Computed values

Experimentally, Pd(IO3)2 (Pbca) has a volume of 14.76 Å³/atom (293 K, diffraction). optB86b-vdW predicts that palladium iodate (Pbca, No. 61) has a cell volume per atom of 14.5 Å^3/atom.

Experiment gives SnNbNi2 (Fm-3m) a volume of 14.74 Å³/atom (diffraction). revPBE+D3 gives full-Heusler SnNbNi2 a cell volume per atom of 14.2 Å^3/atom.

In the lab, Rb (Im-3m) shows a volume of 88.23 Å³/atom (77 K, diffraction). PBEsol, at 300 K with vibrations, on the crystal relaxed again in that gives rubidium (Im-3m, No. 229) a cell volume per atom of 92.1 Å^3/atom.

When KLuW2O8 (C2/c) is measured, the volume is 12.78 Å³/atom (293 K, diffraction). r2SCAN+rVV10 predicts that potassium lutetium tungstate (C2/c, No. 15) has a cell volume per atom of 12.7 Å^3/atom.

rVV10 gives Sn3NaK3Se8 (P4/nbm, No. 125) a cell volume per atom of 30.9 Å^3/atom.

PBEsol, at 300 K with vibrations, on the crystal relaxed again in that gives AlTa2C MAX phase (P63/mmc, No. 194) a cell volume per atom of 14.2 Å^3/atom.

Experiment gives ZrSiS (P4/nmm) a volume of 16.86 Å³/atom (diffraction). PBEsol, at 300 K with vibrations, on the crystal relaxed again in that predicts that zirconium silicon sulfide (P4/nmm, No. 129) has a cell volume per atom of 16.7 Å^3/atom.

Experiment gives MnP4 (P-1) a volume of 14.61 Å³/atom (diffraction). vdW-DF2 predicts that 2-manganese tetraphosphide has a cell volume per atom of 16.1 Å^3/atom.

In the lab, Li(H2SeO3)(HSeO3) (Pc) shows a volume of 10.82 Å³/atom (diffraction). r2SCAN+D3 gives lithium trihydrogen selenite (Pc, No. 7) a cell volume per atom of 10.5 Å^3/atom.

In experiments on HoB2 (P6/mmm), the volume is 11.85 Å³/atom (diffraction). r2SCAN0 gives HoB2 (P6/mmm) a cell volume per atom of 11.8 Å^3/atom.

Experimentally, Cs (Im-3m) has a volume of 111.66 Å³/atom (78 K, diffraction). PBE+D3 gives Cs (Im-3m) a cell volume per atom of 109.8 Å^3/atom.

In the lab, Ag3VO4 (C2/c) shows a volume of 14.58 Å³/atom (100 K, diffraction). BEEF-vdW gives silver orthovanadate (C2/c, No. 15) a cell volume per atom of 16.0 Å^3/atom.

When Yb (P63/mmc) is measured, the volume is 41.63 Å³/atom (diffraction). HSE06+D3 gives ytterbium (Fm-3m, No. 225) a cell volume per atom of 37.9 Å^3/atom.

Experiment gives ZnS (F-43m) a volume of 20.51 Å³/atom (diffraction). HSE06+D3 predicts that zinc-blende ZnS has a cell volume per atom of 19.2 Å^3/atom.

In experiments on GaCl3 (C2/m), the volume is 29.31 Å³/atom (diffraction). B3LYP predicts that gallium trichloride (C2/m, No. 12) (remark: it relaxed far from the starting structure) has a cell volume per atom of 92.4 Å^3/atom.

In the lab, CaCO3 (Pnma) shows a volume of 11.35 Å³/atom (diffraction). r2SCAN0 predicts that aragonite calcium carbonate has a cell volume per atom of 11.1 Å^3/atom.